DFT results

CuSbTe2 (R3m) by LDA => DOS near E_F (about ±0.2 eV) 0.442 states/eV per atom, ⟨v_F⟩ 4.449 10⁵ m/s
La2CrFeO6 (R-3) by GGA-PBE (remark: doubtful) => DOS near E_F (about ±0.2 eV) 1.201 states/eV per atom
SrRu2TiO6 (P4/mmm) by LAK => DOS near E_F (about ±0.2 eV) 0.548 states/eV per atom, electron spin polarization in an energy window around E_F -44.65 %, largest single-site spin moment (m_max) 1.065 Bohr magnetons
WMo (Cmmm) by GGA-PBEsol => DOS near E_F (about ±0.2 eV) 0.532 states/eV per atom, ⟨v_F⟩ 7.882 10⁵ m/s
CuCl2 (Pnnm) by LDA => DOS near E_F (about ±0.2 eV) 0.896 states/eV per atom, electron spin polarization in an energy window around E_F -1.58 %, largest single-site spin moment (m_max) 0.237 Bohr magnetons [experiment: CuCl2 (monoclinic layered, C2/m): ordered moment = 0.5 μB (for Cu, 2 K, neutron powder diffraction)]
Cu2AgSn (Fm-3m) by WC => DOS near E_F (about ±0.2 eV) 0.221 states/eV per atom, ⟨v_F⟩ 11.99 10⁵ m/s
MoTi2Si6 (P-3m1), at a pressure of 5 GPa by LDA (VWN) => DOS near E_F (about ±0.2 eV) 0.380 states/eV per atom
NbRhCoAg (Pmmm), (001) biaxial strain, ε = +2% by GGA-PBEsol => DOS near E_F (about ±0.2 eV) 0.280 states/eV per atom, ⟨v_F⟩ 3.592 10⁵ m/s, elastic strain energy 11.06 meV atom⁻¹, ⟨σ_∥⟩ (tension positive) 6.266 GPa
ZnGeN2 (P-6m2), at the lattice parameters of ZnSiN2 by RPBE+D3 => DOS near E_F (about ±0.2 eV) 0.284 states/eV per atom, ⟨v_F⟩ 4.093 10⁵ m/s
FeNiB2 (Amm2), +1.5% uniaxial strain along [100] by GGA-PBE => DOS near E_F (about ±0.2 eV) 0.404 states/eV per atom, ⟨v_F⟩ 3.343 10⁵ m/s, electron spin polarization in an energy window around E_F 9.71 %, largest single-site spin moment (m_max) 1.147 Bohr magnetons, elastic strain energy 1.740 meV atom⁻¹, uniaxial stress (tension positive) 4.406 GPa
SnReSe4 (P2/m) by r²SCAN => DOS near E_F (about ±0.2 eV) 0.415 states/eV per atom, electron spin polarization in an energy window around E_F 16.42 %, largest single-site spin moment (m_max) 1.349 Bohr magnetons
NaTl-type LiCd by LDA => DOS near E_F (about ±0.2 eV) 0.309 states/eV per atom, ⟨v_F⟩ 10.70 10⁵ m/s